First-principles data

Task: estimate the DFT (PBEsol) result for CeLi2Zn3 [P6/mmm].
Answer: V/N 16.9 Å³/atom

Task: estimate the DFT (PBEsol) result for Ag2TlSe2 [I4/mmm, tetragonal].
Answer: V/N 23.0 Å³/atom

Q: What does r2SCAN meta-GGA give for CeZnIn [P63/mmc, hexagonal] (+0.75% biaxial strain in the (11-20) plane) (remark: doubtful: it relaxed to a cell whose proportions differ from the given one's by over 8%)?
A: The V/N is 24.3 Å³/atom.

Task: estimate the HSE06+D3(BJ) result for C7H5Br2NO2 [P-1] (+1.5% uniaxial strain along [001]).
Answer: V/N 12.3 Å³/atom
Experimentally, unstrained C7H5Br2NO2 (P-1) has a volume of 12.35 Å³/atom (293 K, diffraction).

Q: What does r2SCAN meta-GGA give for TaNbB3 [Amm2, orthorhombic]?
A: The V/N is 10.0 Å³/atom.

Q: What does DFT (PBEsol) give for InGaPSb [R3m, rhombohedral] (-3% uniaxial strain along [11-20])?
A: The V/N is 26.7 Å³/atom.

Task: estimate the BEEF-vdW result for W5MoN6 [P3m1, trigonal] (-1% biaxial strain in the (0001) plane).
Answer: V/N 11.8 Å³/atom

Q: What does HSE06 hybrid DFT give for IrZn7 [Fm-3m, cubic]?
A: The V/N is 14.2 Å³/atom.